tetragonal ordered TaNi2Al1.5Ga1.5 (I4/mmm, #139), using the V2Ni4Al3Ga3 cell parameters; r2SCAN meta-GGA (remark: without LO-TO splitting); top zone-centre optical mode: 365 cm-1
rhombohedral ScAgSeTe (R-3m, #166), P = 1.5 GPa; DFT (PBEsol) (remark: without LO-TO splitting); top zone-centre optical mode: 231 cm-1
tetragonal K3AuI2 (I4/mmm, #139); HSE06 hybrid DFT (remark: without LO-TO splitting); top zone-centre optical mode: 109 cm-1
costibite CoSbS (Pmn21, #31); DFT (PBEsol) (remark: without LO-TO splitting); top zone-centre optical mode: 358 cm-1
TiSSe (R-3m); r2SCAN+D3(BJ) (remark: without LO-TO splitting); top zone-centre optical mode: 377 cm-1
tetragonal Sc2Ag3 (I4/mmm, #139), P = 2.5 GPa; r2SCAN meta-GGA (remark: without LO-TO splitting); top zone-centre optical mode: 235 cm-1
tetragonal Hf2Sn (I4/mmm, #139); MACE-MPA-0 (machine-learned potential) (remark: without LO-TO splitting); top zone-centre optical mode: 120 cm-1
SrIn2P2 (R-3m); optB88-vdW (remark: without LO-TO splitting); top zone-centre optical mode: 268 cm-1
Y3Sc2AlN6 (P3m1); r2SCAN meta-GGA (remark: without LO-TO splitting); top zone-centre optical mode: 653 cm-1
rhombohedral TiS2 (R3m, #160), using the TiSe2 cell parameters; DFT-LDA (remark: without LO-TO splitting); top zone-centre optical mode: 355 cm-1
TiCu3 (Pmmn), -1.5% uniaxial strain along [100]; DFT (PBEsol) (remark: without LO-TO splitting); top zone-centre optical mode: 284 cm-1
tetragonal Ta2Ag (P4/nmm, #129), using the Ta2Pd cell parameters; DFT (PBEsol) (remark: without LO-TO splitting); top zone-centre optical mode: 192 cm-1
rhombohedral perovskite LaCrO3; r2SCAN meta-GGA (remark: not the ground state; without LO-TO splitting); top zone-centre optical mode: 728 cm-1
tetragonal TiZn2Si (P4/mmm, #123); HSE06 hybrid DFT (remark: without LO-TO splitting); top zone-centre optical mode: 332 cm-1
ZrS2 (R-3m), at 1.5 GPa; rev-vdW-DF2 (remark: without LO-TO splitting); top zone-centre optical mode: 324 cm-1; vs experiment: ZrS2 (P-3m1) at ambient pressure: highest zone-centre phonon 335 cm⁻¹ (Raman at room temperature)
tetragonal Mg3Au2In (P4/mmm, #123); DFT (PBEsol) (remark: without LO-TO splitting); top zone-centre optical mode: 272 cm-1
trigonal ordered PtS0.6SeTe0.4 (P3m1, #156), (0001)-plane biaxial strain: -1%; rVV10 (remark: without LO-TO splitting); top zone-centre optical mode: 287 cm-1
cubic AuCu4Sn (F-43m, #216); HSEsol (remark: without LO-TO splitting); top zone-centre optical mode: 314 cm-1
monoclinic Ca5VO6 (C2/m, #12), -1% [010] uniaxial strain; r2SCAN meta-GGA (remark: not the ground state; without LO-TO splitting); top zone-centre optical mode: 495 cm-1
orthorhombic SiC (Imm2, #44), P = 10 GPa; MEAM (force field) (remark: without LO-TO splitting); top zone-centre optical mode: 1271 cm-1; vs experiment: SiC (3C (zinc blende), F-43m) at ambient pressure: highest zone-centre phonon 797.5 cm⁻¹ (292 K, FTIR reflectance)
Co2ZrGe2 (I4/mmm), -0.8% biaxial strain in the (110) plane; HSE06 hybrid DFT (remark: without LO-TO splitting); top zone-centre optical mode: 356 cm-1
HfRu2Si2 (I4/mmm); r2SCAN meta-GGA (remark: without LO-TO splitting); top zone-centre optical mode: 520 cm-1
orthorhombic PdSb2 (Pnnm, #58), +1.2% [010] uniaxial strain; PET-OMAD-S (machine-learned potential) (remark: without LO-TO splitting); top zone-centre optical mode: 201 cm-1
TaNbCu3Al3 (P4mm); DFT (PBEsol) (remark: without LO-TO splitting); top zone-centre optical mode: 348 cm-1